Calculated properties

| formula | space group | case | method | remark | result | expt. |
|---|---|---|---|---|---|---|
| YAu2Ge2 | I4/mmm, tetragonal | at a pressure of 6 GPa | PBEsol | without LO-TO splitting | highest Γ-point phonon frequency 318 1/cm | - |
| YAl2 | P6/mmm, hexagonal | - | BLYP | - | cell volume per atom 22 Å^3/atom | - |
| ScAuF4 | P4/mmm | - | PBEsol | doubtful: the cell is unstable against strain in DFT | elastic tensor component C11 145.8 GPa; elastic tensor component C12 101.9 GPa; elastic tensor component C13 60.85 GPa; elastic tensor component C33 178.9 GPa; elastic tensor component C44 -79.35 GPa | - |
| orthorhombic AgCNS | - | - | HSE06 | - | computed energy gap 3.4 eV | AgCNS (C2/c): band gap = 3.4 eV (powder, nanostructure, diffuse reflectance) |
| Mn2CSb | P63/mmc | - | HSE06 | doubtful | cell volume per atom 16 Å^3/atom | - |
| Cs2H2FBr3 | Fmm2, orthorhombic | - | LDA | - | E_form -1.6 eV atom⁻¹ | - |
| ordered CuIn0.5Ga0.5S2 | I-4, tetragonal | -0.75% strain applied along the [110] axis | HSE06 | without LO-TO splitting | highest Γ-point phonon frequency 345 1/cm | - |
| Sn4AsSbBr2 | P2/m, monoclinic | cell parameters taken from Pb4AsSbBr2 | r2SCAN | - | average nearest-neighbor distance ⟨dNN⟩ 3.078 Å; mean distance between the tin site and the 6 closest atoms 3.201 Å | - |
| CaIn2S4 | Cccm | on the lattice of CaGa2S4 | DD-RSH-CAM | - | computed energy gap 3.5 eV | unstrained CaIn2S4 (Fd-3m): optical gap = 2.03 eV (powder, direct, hydrothermal microspheres, UV-Vis DRS Tauc plot) |
| Ta2WIr | Fm-3m | - | HSE06 | - | computed energy gap 0.0 eV | - |
| TaNb2S2Se4 | P3m1 | - | LDA | - | cell volume per atom 20 Å^3/atom | - |
| Ba5Sb4O15 | P-3m1, trigonal | - | PBEsol+U | - | computed energy gap 0.0 eV | - |
| SrMg6In2 | P4/mmm, tetragonal | - | vdW-DF3-opt2 | - | E_form -0.2 eV atom⁻¹ | - |
| Sc6TeS12 | R-3, rhombohedral | - | PBEsol | doubtful: the gap is so narrow that the bands may be crossed or inverted | computed minimum direct band gap 0.051 eV | - |
| PtNi | R-3m, rhombohedral | - | CHGNet 0.3.0 (machine-learned potential) | - | cell volume per atom 13 Å^3/atom | - |
| ordered Cd0.2Zn0.8S | R3m, rhombohedral | - | Stillinger-Weber (force field) | - | cell volume per atom 21 Å^3/atom | - |
| Ta2Nb3W | Cmmm, orthorhombic | - | PET-OMAD-S (machine-learned potential) | - | Voigt–Reuss–Hill shear modulus 28.66 GPa; Young's modulus E in the Hill approximation 81.46 GPa; maximum zone-centre vibrational frequency of the computational cell 216.3 1/cm; enthalpy of mixing ΔH_mix from the Cmmm end members Nb5W and Ta5W 5.090 meV atom⁻¹; ν (Hill average) 0.421; longitudinal sound speed in the polycrystalline material 3.989 km s⁻¹ | - |
| ordered In0.2Ga0.8P | R3m, rhombohedral | - | r2SCAN | - | lowest Γ-point phonon frequency excluding acoustic modes (imaginary reported as negative) 49.98 1/cm | - |
| HgCd3O4 | Pmmm | +3% uniaxial strain along [010] | PBEsol | without LO-TO splitting | highest Γ-point phonon frequency 399 1/cm | - |
| Ga2AlP3 | I-4m2, tetragonal | - | GW (G0W0 from r²SCAN) | - | computed energy gap 2.3 eV | - |
| TiNbSnC | P-6m2, hexagonal | - | PET-OMat-S (machine-learned potential) | - | cell volume per atom 16 Å^3/atom | - |
| LiBiSSe | R3m, rhombohedral | - | PBEsol | - | E_form -0.8 eV atom⁻¹ | - |
| Mg3ZnO4 | C2/m | +0.75% biaxial strain in the (100) plane | r2SCAN | - | cell volume per atom 9 Å^3/atom | - |
| SrAl5 | F-43m, cubic | cell parameters taken from SrMg5 | HSE06 | - | computed energy gap 0.0 eV | - |